DFT results

With r2SCAN, we obtain for Fe$_5$Co$_2$ (space group R$\bar{3}$m) a G-modulus of 109 GPa and a Young's modulus of 276 GPa. With an optimally tuned hybrid with spin-orbit coupling, we obtain for Sr$_2$YBiO$_6$ (space group P2$_1$/c) a computed energy gap of 4.45 eV. Calculations on Cs5NiO4 (space group Pbca) with r2SCAN+U (remark: the magnetic order is undecided) yield a net magnetization of 0.30 Bohr magnetons per atom. Calculations on the (101) surface of K2GeTe4 (space group Pnma) with r2SCAN yield a surface energy γ of 0.16 J/m^2. With r2SCAN+rVV10, we obtain for InMoS$_2$ (space group R$\bar{3}$m) a compression modulus of 50 GPa. Calculations on MgZn$_3$Sb$_4$ (space group P2$_1$) (temperature: 600, bands: hse06, carriers: holes, doping: 19) with phonons at Γ and the response to a field (r2SCAN+rVV10) yield a low-frequency dielectric constant used as input to AMSET of 25.1 and an effective polar phonon energy of 17 meV. Calculations on PbHfO$_4$ (space group P2$_1$2$_1$2) with HSE06 yield a computed energy gap of 2.91 eV. Calculations on hafnium triselenide (HfSe$_3$) (space group P2$_1$/m) with optB86b-vdW yield a formation energy of -1.03 eV atom⁻¹. With r2SCAN+U, we obtain for VSiO(PO4)2 (space group P4/ncc) a density of 3.04 g/cc and a ΔE vs. competing phases of 6 meV/atom. Calculations on Sc$_8$O$_7$ (space group P4$_3$32) with r2SCAN yield a net magnetization of 0.00 Bohr magnetons per atom. With r2SCAN, we obtain for La$_3$GaN$_4$ (space group Pmc2$_1$) a computed energy gap of 1.69 eV. Calculations on FeCo$_2$Si$_6$ (space group I4/mmm) with r2SCAN yield a G-modulus of 63 GPa and a Young's modulus of 169 GPa. With r2SCAN with independent particles and HSE06's gap, at long wavelengths, we obtain for Pb$_4$Lu$_2$O$_7$ (space group P2$_1$) a long-wavelength birefringence in the independent-particle approximation of 0.021 and an index of refraction n(λ → ∞) at the independent-particle level of 2.22. Calculations on La$_2$Ti$_4$O$_{11}$ (space group P6$_3$) with r2SCAN yield a compression modulus of 173 GPa. With r2SCAN, we obtain for the (110) surface of Nd3MoCr2B12 (space group C2/m) a work function φ of 3.70 eV. With strained cells' stresses (r2SCAN+rVV10), we obtain for InGaTeSe (space group R3m) (temperature: 600, bands: hse06, carriers: electrons, doping: 19) a longitudinal elastic modulus (AMSET input) of 49 GPa. Calculations on PdAgAu$_2$ (space group P4/mmm) with r2SCAN yield a net magnetization of 0.00 Bohr magnetons per atom. As measured, BaSi2 (P-3m1) has a volume of 25.20 Å³/atom (diffraction). With r2SCAN, we obtain for barium disilicide (BaSi$_2$) (space group P6$_3$/mmc) an atomic volume of 25.3 Å3/atom. Calculations on SnGeTeSe (space group Pmn2$_1$) with r2SCAN+rVV10 yield a formation energy of -0.23 eV atom⁻¹. Calculations on CoAlSi (space group F$\bar{4}$3m) with r2SCAN yield a density of 4.67 g/cc, a cohesive energy per atom of 4.65 eV atom⁻¹ and a DOS(E$_F$) of 0.623 per eV per atom. With PBEsol, we obtain for tetragonal lithium metaborate (temperature: 300) a phonon thermal conductivity κ$_{ph}$ in the best heat-conducting direction at 300 K (Boltzmann transport, PBEsol functional) of 35.06 W m-1 K-1, an orientation-averaged κ$_{ph}$ at 300 K with all elements monoisotopic, from PBEsol Boltzmann transport of 33.78 W m-1 K-1, a four-phonon scattering fraction for heat-carrying phonons at 300 K (BTE, PBEsol) of 4.0 %, a PBEsol BTE phonon MFP at 50% thermal conductivity accumulation at 300 K of 67.8 nm, a κ$_{lat}$ (a axis, 300 K, PBEsol BTE) of 31.54 W m-1 K-1 and a lattice thermal conductivity along the b axis at 300 K from the Boltzmann transport equation with PBEsol of 31.54 W m-1 K-1. With r2SCAN+U+rVV10, we obtain for CuNi$_3$O$_4$ (space group I4/mcm) a G-modulus of 93 GPa and a Young's modulus of 243 GPa. Calculations on Pt$_2$Ga$_2$Al (space group P$\bar{3}$m1) with r2SCAN yield a formation energy of -0.79 eV atom⁻¹. With r2SCAN+rVV10, we obtain for chalcopyrite zinc silicon arsenide a net magnetization of 0.00 Bohr magnetons per atom.